Ga2BaB2O7 (Cmcm)
functional: an estimate of Ce³⁺'s light (PBEsol ΔSCF and a learned potential's force constants)
estimated Ce³⁺ Stokes shift: 0.12 eV
predicted full width at half maximum of each of the two Ce³⁺ emission sub-bands at room temperature: 143 meV

orthorhombic calcium hafnium oxide (Pnma)
functional: an estimate of Ce³⁺'s light (r²SCAN+U ΔSCF and a learned potential's force constants)
estimated Ce³⁺ Stokes shift: 0.55 eV
predicted full width at half maximum of each of the two Ce³⁺ emission sub-bands at room temperature: 297 meV

SrLaGaO4 (P212121)
functional: an estimate of Ce³⁺'s light (r²SCAN+U ΔSCF and a learned potential's force constants)
estimated Ce³⁺ Stokes shift: 0.40 eV
predicted full width at half maximum of each of the two Ce³⁺ emission sub-bands at room temperature: 253 meV

SrMg2Ga2N4 (C2/m)
functional: an estimate of Ce³⁺'s light (r²SCAN+U ΔSCF and a learned potential's force constants)
estimated Ce³⁺ Stokes shift: 0.11 eV
predicted full width at half maximum of each of the two Ce³⁺ emission sub-bands at room temperature: 130 meV

Y6MgSi2S14 (P3)
functional: an estimate of Ce³⁺'s light (r²SCAN+U ΔSCF and a learned potential's force constants)
estimated Ce³⁺ Stokes shift: 0.22 eV
predicted full width at half maximum of each of the two Ce³⁺ emission sub-bands at room temperature: 185 meV

α-gadolinium metaborate
functional: an estimate of Ce³⁺'s light (PBEsol ΔSCF and a learned potential's force constants)
estimated Ce³⁺ Stokes shift: 0.27 eV
predicted full width at half maximum of each of the two Ce³⁺ emission sub-bands at room temperature: 215 meV

Gd3AlO6 (Cmc21)
functional: an estimate of Ce³⁺'s light (r²SCAN+U ΔSCF and a learned potential's force constants)
estimated Ce³⁺ Stokes shift: 0.45 eV
predicted full width at half maximum of each of the two Ce³⁺ emission sub-bands at room temperature: 280 meV

Lu2W3O12 (Pbcn)
functional: an estimate of Ce³⁺'s light (r²SCAN+U ΔSCF and a learned potential's force constants)
estimated Ce³⁺ Stokes shift: 0.71 eV
predicted full width at half maximum of each of the two Ce³⁺ emission sub-bands at room temperature: 379 meV